Simulation summary

WSeTe (space group P6$_{3}$mc) by HSE06@PBE -> calculated band gap 1.2 eV
TaNbCN (space group P4/mmm) by PBEsol -> a 3.115 Å, unit-cell parameter c 4.418 Å, D$_{calc}$ 11.62 g cm⁻³, mean nearest-neighbor separation 2.202 Å
SnSe$_{2}$ (stannic selenide), 2D sheet by RPBE -> calculated band gap 0.9 eV
intermetallic Eu2SmCo3In (space group Cmcm, no. 63) by PBE+U -> volume per atom 23 Å³/atom
HfNbC2 (space group P4/mmm), +4.5% biaxial strain in the (001) plane by PBEsol -> out-of-plane strain normal to (001) -1.604 %
SnReS$_{4}$ (space group P$\bar{6}$m2) by r2SCAN (remark: doubtful: it includes the strain energy of another functional's geometry) -> heat of formation -0.2 eV/atom
WMo$_{3}$S$_{12}$ (space group Pm) by r2SCAN+rVV10 -> hole conductivity effective mass (directional harmonic mean) 1.074 m_e
Mn2OTe (space group P3m1) by r2SCAN -> magnetic moment per atom 2.2 μB per atom
marcasite-type OsP2 (space group Pnnm), -0.8% uniaxial strain along [010] by r2SCAN -> volume per atom 15 Å³/atom [lab value: unstrained OsP2 (Pnnm): volume 14.45 Å³/atom (120 K, diffraction)]
B$_{2}$Al$_{2}$N$_{3}$P (space group Pmm2) by PET-OMAD-S (machine-learned potential) -> volume per atom 10 Å³/atom
HfWC$_{2}$ (space group R$\bar{3}$m), (11$\bar{2}$0) biaxial strain, ε = +2.4% by r2SCAN -> out-of-plane strain normal to (11$\bar{2}$0) -1.317 %
3R-MoSSe by PBE0@PBE -> calculated band gap 1.8 eV [lab value: MoSSe (P3m1): optical gap 1.68 eV (film, 1 layer, photoluminescence)]